Computed values

PET-OMat-S (machine-learned potential) predicts that zinc cyanamide (I-4m2, no. 119) has an energy of formation of -0.15 eV per atom.
optB88-vdW predicts that rutile-type iridium oxide (remark: doubtful: the result may have an error that comes from the set-up or the analysis) has a lowest optical phonon at the zone centre (negative if imaginary) of 79.17 cm⁻¹.
r2SCAN predicts that Ag5 Hf1 (P4/mmm, no. 123) (under biaxial strain of +2% in the (001) plane, other dimensions fixed) has a density of states within about 0.2 eV of the Fermi level of 0.560 states/eV per atom, an energy relative to the unstrained cell of 9.334 meV/atom and a mean in-plane stress, positive in tension of 3.854 GPa.
LDA (VWN) gives Al1 Ca3 Cd1 Mg1 (I4/mmm, no. 139) a density of states within about 0.4 eV of the Fermi level of 0.663 states/eV per atom.
HSEsol gives VIr (Pm-3m) (remark: without LO-TO splitting) a top optical phonon of 200 cm⁻¹.
PBEsol predicts that ordered Ta1.5Nb0.5Rh2In (Amm2, no. 38) (under biaxial strain of +0.8% in the (010) plane) (remark: without LO-TO splitting) has a top optical phonon of 239 cm⁻¹.
PET-MAD-S 1.6 (machine-learned potential) predicts that ScAl3N4 (P3m1) (-0.5% biaxial strain in the (0001) plane) has a mean lattice thermal conductivity at 300 K of 91.66 W/(m K), a lattice thermal conductivity across the c axis at 300 K of 116.7 W/(m K), a lattice thermal conductivity along the c axis at 300 K of 41.70 W/(m K) and a mean lattice thermal conductivity at 300 K with a single isotope of each element of 91.73 W/(m K).
PET-OMAD-S (machine-learned potential) gives As1 Si1 Ta1 (P4/nmm, no. 129) (remark: without LO-TO splitting) a top optical phonon of 417 cm⁻¹. Measurements on As1 Si1 Ta1 (P4/nmm) find a highest zone-centre phonon of 420 cm⁻¹ (nanostructure, Raman).